Simulation summary

Within DFT-PBEsol, Zn6S5Se [No. 115] (uniaxial strain ∥ [110]: +1.5%) is found to have a lattice parameter a of 3.840 angstrom, a c lattice constant of 16.10 angstrom, a density of 4.418 g/cc, an average nearest-neighbor distance of 2.335 angstrom, a shortest S–neighbor distance in the first coordination shell of 2.328 angstrom and a longest S bond length in the first coordination shell of 2.329 angstrom.
Cr3Co3B [No. 227] was studied in DFT-PBE, where its lattice parameter a equals 10.56 angstrom.
Ti2W5 [Fmmm] (+1.5% uniaxial strain along [001]) was studied in DFT-PBEsol, where its lattice parameter a equals 3.132 angstrom, its lattice constant b equals 4.465 angstrom, its c lattice constant equals 31.59 angstrom, its density equals 15.26 g/cc, its average nearest-neighbor distance equals 2.727 angstrom and its shortest W–neighbor distance in the first coordination shell equals 2.727 angstrom.
FeCoNi2 [R3m] (at 6 GPa) was studied in DFT-PBEsol, where its lattice parameter a equals 3.903 angstrom, its c lattice constant equals 19.07 angstrom, its density equals 9.193 g/cc, its average nearest-neighbor distance equals 2.343 angstrom, its shortest Co–neighbor distance in the first coordination shell equals 2.287 angstrom and its longest Co bond length in the first coordination shell equals 2.777 angstrom.
Within DFT-PBE, Ti4Co7Ge6 [No. 229] is found to have a lattice parameter a of 7.658 angstrom.
Within DFT-PBE, ordered In0.5Ga0.25Al0.25N [No. 6] (under biaxial strain of +1% in the (010) plane) is found to have a lattice parameter a of 5.523 angstrom, a lattice constant b of 3.328 angstrom, a c lattice constant of 5.924 angstrom, a density of 5.831 g/cc, an average nearest-neighbor distance of 2.000 angstrom and a shortest N–neighbor distance in the first coordination shell of 1.912 angstrom.
Within DFT-r2SCAN, ordered CdSe0.25S0.25Te0.5 [No. 6] (under biaxial strain of -1.2% in the (001) plane) is found to have a lattice parameter a of 7.183 angstrom, a lattice constant b of 4.388 angstrom, a c lattice constant of 7.796 angstrom, a density of 5.514 g/cc, an average nearest-neighbor distance of 2.643 angstrom and a shortest S–neighbor distance in the first coordination shell of 2.539 angstrom.
Within DFT-PBEsol, RuCoAl [Cmcm] (+3% biaxial strain in the (001) plane) is found to have a lattice parameter a of 4.303 angstrom, a lattice constant b of 8.724 angstrom, a c lattice constant of 4.160 angstrom, a density of 7.954 g/cc, an average nearest-neighbor distance of 2.434 angstrom and a shortest Ru–neighbor distance in the first coordination shell of 2.457 angstrom.
Within DFT-r2SCAN, Si5C3 [No. 6] (6 GPa) is found to have a lattice parameter a of 4.932 angstrom, a lattice constant b of 2.726 angstrom, a c lattice constant of 6.843 angstrom, a density of 3.266 g/cc, an average nearest-neighbor distance of 1.832 angstrom and a shortest Si–neighbor distance in the first coordination shell of 1.827 angstrom.
Co5Pd3 [No. 187] (uniaxial strain ∥ [0001]: +0.5%) was studied in DFT-PBE, where its lattice parameter a equals 2.636 angstrom, its c lattice constant equals 16.96 angstrom, its density equals 9.987 g/cc, its average nearest-neighbor distance equals 2.529 angstrom, its shortest Co–neighbor distance in the first coordination shell equals 2.462 angstrom and its longest Co bond length in the first coordination shell equals 2.636 angstrom.
Within DFT-PBE, K2AuInI6 [No. 123] is found to have a lattice parameter a of 5.920 angstrom, a c lattice constant of 12.02 angstrom, a density of 4.540 g/cc, an average nearest-neighbor distance of 3.149 angstrom, a shortest Au–neighbor distance in the first coordination shell of 2.960 angstrom and a longest Au bond length in the first coordination shell of 3.062 angstrom.
CdTi4P4S [No. 139] was studied in DFT-PBEsol, where its lattice parameter a equals 8.634 angstrom, its c lattice constant equals 4.960 angstrom, its density equals 4.130 g/cc and its average nearest-neighbor distance equals 2.404 angstrom.
TaMo3S8 [P-6m2] (+1.5% uniaxial strain along [0001]) was studied in r2SCAN+D3(BJ), where its lattice parameter a equals 3.208 angstrom, its c lattice constant equals 24.95 angstrom, its density equals 5.418 g/cc, its average nearest-neighbor distance equals 2.418 angstrom, its shortest S–neighbor distance in the first coordination shell equals 2.410 angstrom and its longest S bond length in the first coordination shell equals 2.440 angstrom.
TiNbAl6 [No. 12] was studied in DFT (LDA), where its lattice parameter a equals 9.322 angstrom, its lattice constant b equals 3.783 angstrom, its c lattice constant equals 7.572 angstrom, its density equals 4.121 g/cc, its average nearest-neighbor distance equals 2.671 angstrom and its conventional unit cell angle β equals 114.0 °.
TaW3Mo2 [No. 8] was studied in DFT-r2SCAN, where its lattice parameter a equals 9.541 angstrom, its lattice constant b equals 4.513 angstrom, its c lattice constant equals 5.507 angstrom, its density equals 15.83 g/cc, its average nearest-neighbor distance equals 2.744 angstrom and its conventional unit cell angle β equals 125.1 °.
ordered Cs0.5Rb0.5Cl [No. 123] (under biaxial strain of +2% in the (001) plane) was studied in DFT-PBE, where its lattice parameter a equals 4.185 angstrom, its c lattice constant equals 8.177 angstrom, its density equals 3.354 g/cc, its average nearest-neighbor distance equals 3.575 angstrom, its shortest Cl–neighbor distance in the first coordination shell equals 3.553 angstrom and its longest Cl bond length in the first coordination shell equals 4.242 angstrom.
Within DFT-r2SCAN, WMo2Al [No. 40] is found to have a lattice parameter a of 4.934 angstrom, a lattice constant b of 7.029 angstrom, a c lattice constant of 7.030 angstrom, a density of 10.97 g/cc, an average nearest-neighbor distance of 2.548 angstrom and a shortest Al–neighbor distance in the first coordination shell of 2.759 angstrom.
ordered GeS0.8Se1.2 [No. 164] was studied in rev-vdW-DF2, where its lattice parameter a equals 3.543 angstrom, its c lattice constant equals 29.89 angstrom, its density equals 4.932 g/cc, its average nearest-neighbor distance equals 2.520 angstrom, its shortest S–neighbor distance in the first coordination shell equals 2.465 angstrom and its longest S bond length in the first coordination shell equals 2.473 angstrom.
Within rVV10, WMo3Te8 [P-6m2] is found to have a lattice parameter a of 3.598 angstrom, a c lattice constant of 28.46 angstrom, a density of 7.766 g/cc and an average nearest-neighbor distance of 2.766 angstrom.
In experiments on unstrained TaAs (body-centred tetragonal NbAs type, I41md), a = 3.435, c = 11.641 Å (literature crystal structure determination). Within DFT (LDA), TaAs [I41md] (-0.75% biaxial strain in the (001) plane) is found to have a lattice parameter a of 3.383 angstrom, a c lattice constant of 11.63 angstrom, a density of 12.76 g/cc, an average nearest-neighbor distance of 2.577 angstrom, a shortest Ta–neighbor distance in the first coordination shell of 2.577 angstrom and a longest Ta bond length in the first coordination shell of 2.579 angstrom.
ordered GeS0.5Se0.25Te0.25 [No. 6] was studied in rev-vdW-DF2, where its lattice parameter a equals 4.452 angstrom, its lattice constant b equals 3.866 angstrom, its c lattice constant equals 11.00 angstrom, its density equals 4.922 g/cc, its average nearest-neighbor distance equals 2.505 angstrom and its conventional unit cell angle β equals 90.32 °.
Pb5CdTe6 [No. 12] was studied in DFT-PBE, where its lattice parameter a equals 23.84 angstrom, its lattice constant b equals 4.597 angstrom, its c lattice constant equals 7.955 angstrom, its density equals 7.730 g/cc, its average nearest-neighbor distance equals 3.199 angstrom and its conventional unit cell angle β equals 109.4 °.
SrMg2Bi2 [No. 164] was studied in DFT-PBEsol, where its lattice parameter a equals 4.792 angstrom, its c lattice constant equals 7.888 angstrom, its density equals 5.865 g/cc, its average nearest-neighbor distance equals 3.025 angstrom, its shortest Bi–neighbor distance in the first coordination shell equals 2.932 angstrom and its longest Bi bond length in the first coordination shell equals 2.964 angstrom.
As measured, unstrained TbH2 (Fm-3m) has a = 5.246 Å. As measured, unstrained TbH2 (fluorite, Fm-3m) has a density of 7.4 g/cm³. fluorite-type terbium dihydride (under biaxial strain of -2.25% in the (111) plane) was studied in DFT-PBEsol (remark: not the ground state), where its lattice parameter a equals 5.118 angstrom, its density equals 7.978 g/cc, its average nearest-neighbor distance equals 2.212 angstrom, its shortest Tb–neighbor distance in the first coordination shell equals 2.212 angstrom, its longest Tb bond length in the first coordination shell equals 2.231 angstrom and its strain perpendicular to the (111) plane equals 0.902 %.
Within rev-vdW-DF2, Co2PCl [R3m] (at 4 GPa) is found to have a lattice parameter a of 3.379 angstrom, a c lattice constant of 18.51 angstrom, a density of 5.014 g/cc, an average nearest-neighbor distance of 2.186 angstrom, a shortest Cl–neighbor distance in the first coordination shell of 2.304 angstrom and a longest Cl bond length in the first coordination shell of 2.304 angstrom.
Within DFT-r2SCAN, Pt4Pd3NiSi8 [No. 6] (under biaxial strain of +2% in the (001) plane) is found to have a lattice parameter a of 6.115 angstrom, a lattice constant b of 3.589 angstrom, a c lattice constant of 10.90 angstrom, a density of 9.604 g/cc, an average nearest-neighbor distance of 2.410 angstrom and a shortest Ni–neighbor distance in the first coordination shell of 2.353 angstrom.
Pb3F5I [No. 36] (3 GPa) was studied in DFT-PBEsol, where its lattice parameter a equals 4.195 angstrom, its lattice constant b equals 7.269 angstrom, its c lattice constant equals 21.82 angstrom, its density equals 8.421 g/cc, its average nearest-neighbor distance equals 2.510 angstrom and its shortest Pb–neighbor distance in the first coordination shell equals 2.289 angstrom.
When NiMn (β, cubic, Pm-3m) at ambient pressure is measured, a = 2.97 Å (powder, precipitate isolated from aged Fe-Ni-Mn martensite, X-ray diffraction). B2 NiMn [Pm-3m] (at 8 GPa) was studied in DFT-PBEsol, where its lattice parameter a equals 2.831 angstrom, its density equals 8.318 g/cc, its average nearest-neighbor distance equals 2.452 angstrom, its shortest Mn–neighbor distance in the first coordination shell equals 2.452 angstrom, its longest Mn bond length in the first coordination shell equals 2.452 angstrom and its relative volume variation equals -3.926 %.
HfSnSSe3 [P3m1] was studied in r2SCAN+D3(BJ), where its lattice parameter a equals 3.744 angstrom, its c lattice constant equals 12.27 angstrom, its density equals 6.311 g/cc, its average nearest-neighbor distance equals 2.644 angstrom, its shortest Hf–neighbor distance in the first coordination shell equals 2.661 angstrom and its longest Hf bond length in the first coordination shell equals 2.664 angstrom.
Within DFT-PBEsol, SiC3 [No. 160] is found to have a lattice parameter a of 2.821 angstrom, a c lattice constant of 14.03 angstrom, a density of 3.304 g/cc, an average nearest-neighbor distance of 1.640 angstrom, a shortest Si–neighbor distance in the first coordination shell of 1.789 angstrom and a longest Si bond length in the first coordination shell of 1.890 angstrom.
Within PBE+U, AgFe2Al3O8 [No. 160] is found to have a lattice parameter a of 5.850 angstrom and a c lattice constant of 15.06 angstrom.
Ca2Pb3SnSb2 [No. 115] was studied in DFT-PBE, where its lattice parameter a equals 4.950 angstrom, its c lattice constant equals 9.544 angstrom, its density equals 7.556 g/cc, its average nearest-neighbor distance equals 3.422 angstrom, its shortest Sn–neighbor distance in the first coordination shell equals 3.406 angstrom and its longest Sn bond length in the first coordination shell equals 3.500 angstrom.